First-principles data

[HSE06@PBE] ZrO2 (P42/nmc), (100) surface, 3.6 Å film: E_vac − E_VBM = 7.4 eV
[DFT-r2SCAN] HfZrTi2O8 (P422, no. 89) (remark: doubtful): m_h* (harmonic average over directions) = 2.735 m_0
[PET-OMat-S (machine-learned potential)] Hf (Cmcm): cell volume per atom = 22 A^3/atom [experiment: Hf (P63/mmc): volume = 22.38 Å³/atom (diffraction)]
[DFT-PBE] CoNi3Si8 (Cmmm), neutral Ni vacancy (site 1 of 2), 24-atom cell: average outward breathing displacement of the defect's nearest neighbours = -0.066 Å, maximum change in position of a host atom = 0.215 Å
[SevenNet-l3i5 (machine-learned potential)] Li2TaNbO6 (R3, no. 146): E_f = -2.6 eV atom⁻¹
[DFT-PBEsol] InCu3O2 (R-3m, no. 166), (0001) surface, 6.5 Å thick film: calculated direct gap E_g,dir = 0.869 eV
[HSE03] Pb2Pt2S3Se5, two-dimensional (2D) nanosheet (remark: doubtful): E_vac − E_CBM = 5.3 eV
[DFT-PBEsol] LiHg3 (P63/mmc, no. 194), Mg_Li center, 1-in-6 doping, with +1.2% equibiaxial strain parallel to (0001): substitution energy E_sub = 0.3 eV